{"compound": "LiBeAs", "space_group": "P4/nmm", "method": "HSE06", "calculated direct band gap [eV]": 1.92, "calculated SOC-corrected band gap [eV]": 1.48}
{"compound": "Ag2TiTeO6", "space_group": "R3", "method": "HSE06", "calculated direct band gap [eV]": 2.43, "calculated SOC-corrected band gap [eV]": 2.36}
{"compound": "HgGaSbTe", "space_group": "I212121", "method": "HSEsol", "calculated direct band gap [eV]": 0.42, "calculated SOC-corrected band gap [eV]": 0.17, "density [g/cc]": 6.96, "energy relative to competing phases [meV atom⁻¹]": 19}
{"compound": "SrBi2O6", "space_group": "P-31m", "method": "HSE06", "calculated direct band gap [eV]": 2.90, "calculated SOC-corrected band gap [eV]": 2.79, "observed": "optical gap = 2.0 eV (diffuse reflectance)"}
{"compound": "Na2ZnPtO4", "space_group": "P2/c", "method": "HSE06", "calculated direct band gap [eV]": 3.68}
{"compound": "rock-salt BaTe", "space_group": "Fm-3m", "method": "HSE06", "calculated direct band gap [eV]": 2.75}
{"compound": "LaCuTeS", "space_group": "P21/c", "method": "HSE06", "calculated direct band gap [eV]": 1.06, "calculated SOC-corrected band gap [eV]": 0.87}
{"compound": "La2SnO5", "space_group": "Pnma", "method": "r2SCANh", "calculated direct band gap [eV]": 4.41, "calculated SOC-corrected band gap [eV]": 4.39, "density [g/cc]": 6.44, "energy relative to competing phases [meV atom⁻¹]": 56}
{"compound": "K2Cu2ThS4", "space_group": "C2/m", "method": "r2SCAN", "calculated direct band gap [eV]": 1.30, "observed": "band gap = 2.17 eV (optical measurement)"}
{"compound": "Ga2GeO4", "space_group": "Ama2", "method": "r2SCAN", "calculated direct band gap [eV]": 3.94}
{"compound": "NdAg3Te3", "space_group": "R-3", "method": "HSE06", "remark": "4f levels left out", "calculated direct band gap [eV]": 1.79}
{"compound": "In2Sb2C4N2H16Se7", "space_group": "C2/c", "method": "HSE06", "calculated direct band gap [eV]": 3.07}
{"compound": "Li2SrSiSe4", "space_group": "I-42m", "method": "r2SCAN", "calculated direct band gap [eV]": 2.38}
{"compound": "α-GeS", "method": "HSE06+D3", "calculated direct band gap [eV]": 1.78, "density [g/cc]": 4.10, "energy relative to competing phases [meV atom⁻¹]": -15, "observed": "smallest direct gap = 1.6 eV (single crystal, room-temperature absorption), density = 4.24 g/cm³ (single crystal, 298 K)"}
{"compound": "Te2O5", "space_group": "P21", "method": "HSE06", "calculated direct band gap [eV]": 3.50}
{"compound": "InAl2N3", "space_group": "P63mc", "method": "HSE06", "calculated direct band gap [eV]": 2.47, "calculated SOC-corrected band gap [eV]": 2.46}
{"compound": "NaSrAs", "space_group": "P-62m", "method": "r2SCAN", "calculated direct band gap [eV]": 1.46}
{"compound": "LiNbO3-type MgTiO3", "space_group": "R3c", "method": "HSE06", "calculated direct band gap [eV]": 5.39, "density [g/cc]": 3.94, "energy relative to competing phases [meV atom⁻¹]": 24, "observed": "MgTiO3 (R-3): band gap = 3.7 eV (298 K), density = 3.91 g/cm³ (single crystal, synthetic crystals, specific gravity)"}
{"compound": "ordered ZnSe0.5S0.5", "space_group": "R3m", "method": "HSE06", "calculated direct band gap [eV]": 2.62}
{"compound": "TiP3O9", "space_group": "Cc", "method": "HSE06", "calculated direct band gap [eV]": 3.10}
{"compound": "β-ZnMoO4", "method": "HSE06", "calculated direct band gap [eV]": 3.55, "observed": "band gap = 3.22 eV (wolframite)"}
{"compound": "Sr2MgTeO6", "space_group": "C2/m", "method": "HSE06", "calculated direct band gap [eV]": 4.64}
{"compound": "AgCuZnGeTe4", "space_group": "I-4", "method": "HSE06", "calculated direct band gap [eV]": 1.01, "density [g/cc]": 5.85, "energy relative to competing phases [meV atom⁻¹]": -3}
{"compound": "K2ThTe3", "space_group": "C2/m", "method": "HSE06", "calculated direct band gap [eV]": 2.71, "density [g/cc]": 4.85, "energy relative to competing phases [meV atom⁻¹]": -148}
{"compound": "Y2ZrO5", "space_group": "C2/c", "method": "r2SCAN", "calculated direct band gap [eV]": 3.86}
{"compound": "Ag4Bi2O5", "space_group": "Pnna", "method": "HSE06", "calculated direct band gap [eV]": 2.91}
{"compound": "Ag4SiO4", "space_group": "P42/n", "method": "HSE06", "calculated direct band gap [eV]": 2.41}
{"compound": "Hf2TiO6", "space_group": "P42/mnm", "method": "HSE06", "calculated direct band gap [eV]": 4.41, "density [g/cc]": 7.84, "energy relative to competing phases [meV atom⁻¹]": 52}
{"compound": "DySiO", "space_group": "R-3m", "method": "HSE06", "remark": "4f levels left out", "calculated direct band gap [eV]": 1.59}
{"compound": "Mg2MnF6", "space_group": "P-31m", "method": "HSE06", "calculated direct band gap [eV]": 6.15}
{"compound": "Sn2OF5", "space_group": "C2/m", "method": "HSE06", "calculated direct band gap [eV]": 3.94, "calculated SOC-corrected band gap [eV]": 3.32}
{"compound": "NH4CdCl3-type RbSnI3", "method": "HSE06+D3", "calculated direct band gap [eV]": 2.62, "density [g/cc]": 4.90, "energy relative to competing phases [meV atom⁻¹]": -11}